{"formula": "HfO2", "sg": "Pca21", "case": "+2% uniaxial strain along [100]", "xc": "rSCAN", "hole effective mass (harmonic mean over directions) [mₑ]": 2.202}
{"formula": "LuYAl2O6", "sg": "P4/mmm", "case": "at 6 GPa", "xc": "r2SCAN meta-GGA", "calculated lowest direct band-gap energy E_dir [eV]": 4.221}
{"formula": "NbNaNCl", "sg": "P-6m2, no. 187", "xc": "GGA-PBEsol", "formation enthalpy [eV atom⁻¹]": -0.7}
{"formula": "ZrSiC2", "sg": "R3m, no. 160", "xc": "GGA-PBEsol", "formation enthalpy [eV atom⁻¹]": 0.0}
{"formula": "lithium bromide", "sg": "P63/mmc, no. 194", "case": "-2% (10-10) biaxial strain", "measured": "unstrained LiBr (Fm-3m): density = 3.464 g/cm³ (298 K, given as specific gravity)", "xc": "GGA-PBE", "lattice parameter c [angstrom]": 6.325, "calculated density [g cm⁻³]": 3.561, "average nearest-neighbor distance ⟨dNN⟩ [angstrom]": 2.708, "shortest bond length from Li to its first coordination sphere [angstrom]": 2.708, "longest Li–neighbour distance in the first coordination sphere [angstrom]": 2.762, "out-of-plane strain normal to (10-10) [%]": 1.260}
{"formula": "SnV2O5", "sg": "Cmc21, no. 36", "xc": "PBE+U", "unit cell dimension a [angstrom]": 14.08, "lattice parameter b [angstrom]": 5.009, "lattice parameter c [angstrom]": 5.174}
{"formula": "19H-SiC", "sg": "P3m1", "measured": "volume = 10.34 Å³/atom (diffraction)", "xc": "Tersoff (force field)", "V/N [Å3/atom]": 10}
{"formula": "SrCuOSe", "sg": "Cmcm", "case": "on the lattice of SrCuOS", "xc": "GGA-PBE", "DOS within ~0.2 eV of EF [states/eV per atom]": 0.287}
{"formula": "Rb4SeS4", "sg": "P-43m, no. 215", "xc": "DFT-LDA", "hole effective mass (harmonic mean over directions) [mₑ]": 6.748}
{"formula": "GaAl2PAs2", "sg": "P3m1", "case": "-1.2% biaxial strain in the (0001) plane", "xc": "GGA-PBEsol", "calculated lowest direct band-gap energy E_dir [eV]": 1.444}
{"formula": "PdPtRu2Si4", "sg": "Pm, no. 6", "xc": "GGA-PBE", "formation enthalpy [eV atom⁻¹]": -0.6}
{"formula": "MoTe2", "case": "sheet, +3.6% biaxial strain in its plane", "xc": "GGA-PBE", "IP [eV]": 5.1}
{"formula": "calcium metatantalate", "sg": "Fm-3m, no. 225", "measured": "CaTa2O6 (Pnma): volume = 12.41 Å³/atom (diffraction)", "xc": "GGA-PBE", "V/N [Å3/atom]": 14}
{"formula": "Bi8AuPd", "sg": "C222, no. 21", "case": "-1% (100) biaxial strain", "xc": "GGA-PBEsol", "V/N [Å3/atom]": 28}
{"formula": "vacancy-ordered double perovskite rubidium hexaiodopalladate", "case": "ε_[111] = +3%, uniaxial", "measured": "unstrained Rb2PdI6 (Fm-3m): volume = 38.87 Å³/atom (diffraction)", "xc": "r2SCAN meta-GGA", "V/N [Å3/atom]": 41}
{"formula": "CuLaO3", "sg": "Pm-3m, no. 221", "case": "starting from the Pm-3m structure", "xc": "r2SCAN+D4", "remark": "doubtful: it includes the strain energy of another functional's geometry", "energy relative to the R-3c phase [meV per atom]": 16.34}
{"formula": "Cr2O3S3", "sg": "Cmm2", "xc": "DFT-LDA", "remark": "doubtful", "DOS within ~0.2 eV of EF [states/eV per atom]": 0.318, "spin polarisation near the Fermi level [%]": -8.15}
{"formula": "CoPt3GeSi3", "sg": "Pm", "case": "+1.5% uniaxial strain along [100]", "xc": "DFT-LDA", "DOS within ~0.2 eV of EF [states/eV per atom]": 0.303}
{"formula": "Al4Se3S", "sg": "P-6m2", "xc": "r2SCAN+rVV10", "calculated VBM–CBM gap [eV]": 1.5}
{"formula": "SnZnCdO4", "sg": "Imma, no. 74", "case": "ε_[100] = -3%, uniaxial", "xc": "GGA-PBEsol", "V/N [Å3/atom]": 13}
{"formula": "Zn3Cd3S5Se", "sg": "P3m1, no. 156", "xc": "GGA-PBEsol", "formation enthalpy [eV atom⁻¹]": -0.7}
{"formula": "NiTaGe2Si2", "sg": "F222, no. 22", "case": "using the VNiGe2Si2 cell parameters", "xc": "DFT-LDA", "DOS within ~0.2 eV of EF [states/eV per atom]": 0.572}
{"formula": "NbWAl10", "sg": "P312", "case": "+1.5% biaxial strain in the (0001) plane", "xc": "GGA-PBE", "remark": "doubtful", "DOS within ~0.4 eV of EF [states/eV per atom]": 0.318}
{"formula": "RuFe6", "sg": "C2/m", "case": "+1.5% uniaxial strain along [010]", "xc": "DFT-LDA", "magnetization M [μ_B/atom]": 2.0}
{"formula": "TaFeSe4", "sg": "P-6m2, no. 187", "case": "spins antiparallel between neighbouring (0001) planes", "xc": "rVV10", "unit cell dimension a [angstrom]": 3.447, "lattice parameter c [angstrom]": 12.45, "calculated density [g cm⁻³]": 7.163, "average nearest-neighbor distance ⟨dNN⟩ [angstrom]": 2.541}
{"formula": "Sn8AgAu", "sg": "C222, no. 21", "xc": "GGA-PBEsol", "calculated density [g cm⁻³]": 8.392, "average nearest-neighbor distance ⟨dNN⟩ [angstrom]": 2.856, "unit cell dimension a [angstrom]": 6.495, "lattice parameter b [angstrom]": 11.68, "lattice parameter c [angstrom]": 6.543, "mean bond length between the Ag site and its 8 nearest neighbours [angstrom]": 2.878}
{"formula": "NiIr11", "sg": "P-6m2, no. 187", "case": "pressure: 6 GPa", "xc": "optB88-vdW", "DOS within ~0.4 eV of EF [states/eV per atom]": 1.294}
{"formula": "ZrTiN2", "sg": "R-3m", "case": "+1.6% biaxial strain in the (0001) plane", "xc": "GGA-PBE", "V/N [Å3/atom]": 11}
{"formula": "WAu", "sg": "Pm-3m", "xc": "GGA-PBEsol", "V/N [Å3/atom]": 16}
{"formula": "monoclinic aluminum niobate", "sg": "C2/m, no. 12", "case": "under biaxial strain of -4.5% in the (001) plane, other dimensions fixed", "xc": "r2SCAN+rVV10", "calculated lowest direct band-gap energy E_dir [eV]": 4.348}
{"formula": "Al4CuRu", "sg": "P4/nmm, no. 129", "case": "+2% (001) biaxial strain", "xc": "PET-OMat-S (machine-learned potential)", "elastic strain energy [meV per atom]": 5.105, "mean in-plane stress (negative in compression) [GPa]": 2.519}
{"formula": "NbTa5C6", "sg": "Pmmm, no. 47", "case": "+1.5% (001) biaxial strain", "xc": "GGA-PBEsol", "V/N [Å3/atom]": 11}